First-principles data

With PET-MAD-S 1.6 (machine-learned potential), we obtain for L12 TaIr3 (Pm-3m) a G_VRH of 208.9 GPa, a modulus of elasticity (Hill average) of 499.3 GPa, an elastic tensor component C11 of 498.2 GPa, an elastic tensor component C12 of 160.4 GPa, an elastic tensor component C44 of 240.7 GPa and a νH of 0.195.
With SevenNet-0 (machine-learned potential), we obtain for HfZrW2Nb2 (Imm2) a G_VRH of 30.49 GPa and a modulus of elasticity (Hill average) of 86.38 GPa.
With SevenNet-l3i5 (machine-learned potential), we obtain for Mg3ZnSe4 (Cm) a G_VRH of 17.34 GPa, a modulus of elasticity (Hill average) of 46.30 GPa, a νH of 0.335, a polycrystalline P-wave velocity of 4.410 km/s, an aggregate shear-wave velocity VS of 2.197 km/s and a Debye temperature from elastic constants of 247.0 K.
Calculations on BiSb3S6 (Cm) with MACE-MPA-0+D3(BJ) (machine-learned potential) yield a G_VRH of 14.79 GPa and a modulus of elasticity (Hill average) of 38.34 GPa.
With PET-OMat-S (machine-learned potential), we obtain for RhCoAl2 (C2/m) (remark: not the ground state) a G_VRH of 62.88 GPa, a modulus of elasticity (Hill average) of 165.8 GPa, a νH of 0.318, a polycrystalline P-wave velocity of 5.927 km/s, an aggregate shear-wave velocity VS of 3.062 km/s and a Debye temperature from elastic constants of 430.1 K.
Calculations on Al6P5As (P-4m2) with SevenNet-0 (machine-learned potential) yield a G_VRH of 32.38 GPa, a modulus of elasticity (Hill average) of 86.14 GPa, an elastic tensor component C11 of 132.8 GPa, an elastic tensor component C12 of 50.77 GPa, an elastic tensor component C13 of 69.56 GPa and an elastic tensor component C33 of 115.5 GPa.
With PBEsol+D3, we obtain for zinc-blende CdO a G_VRH of 15.81 GPa, a modulus of elasticity (Hill average) of 45.29 GPa and an elastic tensor component C44 of 28.15 GPa.
Calculations on In2Ga2AsSb3 (R3m) with MACE-MPA-0 (machine-learned potential) yield a G_VRH of 20.87 GPa, a modulus of elasticity (Hill average) of 54.33 GPa, an elastic tensor component C11 of 79.20 GPa, an elastic tensor component C12 of 30.73 GPa, an elastic tensor component C13 of 26.35 GPa and an elastic tensor component C33 of 85.07 GPa.
Calculations on Be2Hg3Zn3S8 (P3m1) with PET-OMAD-S (machine-learned potential) yield a G_VRH of 26.78 GPa, a modulus of elasticity (Hill average) of 71.16 GPa, an elastic tensor component C11 of 94.50 GPa, an elastic tensor component C12 of 49.44 GPa, an elastic tensor component C13 of 47.84 GPa and an elastic tensor component C33 of 158.2 GPa.
Calculations on YInGa2O6 (R3) with MACE-MPA-0 (machine-learned potential) yield a G_VRH of 60.77 GPa, a modulus of elasticity (Hill average) of 161.9 GPa, an elastic tensor component C11 of 270.4 GPa, an elastic tensor component C12 of 139.1 GPa, an elastic tensor component C13 of 98.87 GPa and an elastic tensor component C33 of 242.2 GPa.
Calculations on In2ScGaO6 (P-6m2) with r2SCAN yield a G_VRH of 71.63 GPa, a modulus of elasticity (Hill average) of 190.0 GPa, an elastic tensor component C11 of 280.3 GPa, an elastic tensor component C12 of 167.5 GPa and an elastic tensor component C13 of 118.7 GPa.
With PET-OMat-S (machine-learned potential), we obtain for Zr2RuN3 (P-3m1) a G_VRH of 136.9 GPa, a modulus of elasticity (Hill average) of 349.7 GPa, an elastic tensor component C11 of 458.6 GPa, an elastic tensor component C12 of 151.2 GPa, an elastic tensor component C13 of 193.4 GPa and an elastic tensor component C33 of 369.1 GPa.
Calculations on Sc2GaBi3 (P-6m2) with PET-OMat-S (machine-learned potential) yield a G_VRH of 8.90 GPa, a modulus of elasticity (Hill average) of 25.03 GPa, an elastic tensor component C11 of 50.93 GPa, an elastic tensor component C12 of 49.22 GPa, an elastic tensor component C13 of 28.68 GPa and an elastic tensor component C33 of 89.86 GPa.
Experimentally, Al2O3 (R-3c) has a shear modulus of 152 GPa (α (corundum), ceramic, 99.5% alumina, 3.87 g/cm3), a Young's modulus of 400 GPa (rhombohedral, ceramic, 293 K), a C11 of 497 GPa (trigonal, single crystal, 298 K, adiabatic), a C12 of 163 GPa (sapphire, single crystal), a C13 of 114 GPa (sapphire, single crystal) and a C33 of 502 GPa (sapphire, single crystal). Calculations on alpha-Al2O3 with rigid-ion Morse (force field) yield a G_VRH of 134.8 GPa, a modulus of elasticity (Hill average) of 347.6 GPa, an elastic tensor component C11 of 488.4 GPa, an elastic tensor component C12 of 197.2 GPa, an elastic tensor component C13 of 150.2 GPa and an elastic tensor component C33 of 501.9 GPa.
Experimentally, Sb2Te3 (R-3m) has a shear modulus of 18 GPa (polycrystal, 300 K, resonant ultrasound) and a Young's modulus of 45 GPa (polycrystal, 300 K, resonant ultrasound). Calculations on Sb2Te3 (R-3m) with PBE+D3(BJ) yield a G_VRH of 25.83 GPa, a modulus of elasticity (Hill average) of 63.99 GPa, an elastic tensor component C11 of 81.36 GPa, an elastic tensor component C12 of 20.08 GPa, an elastic tensor component C13 of 28.59 GPa and an elastic tensor component C33 of 53.76 GPa.
Calculations on PtPd2NiSi4 (Pm) with MACE-MPA-0 (machine-learned potential) yield a G_VRH of 65.40 GPa, a modulus of elasticity (Hill average) of 172.1 GPa, a νH of 0.315, a polycrystalline P-wave velocity of 5.361 km/s, an aggregate shear-wave velocity VS of 2.783 km/s and a Debye temperature from elastic constants of 382.7 K.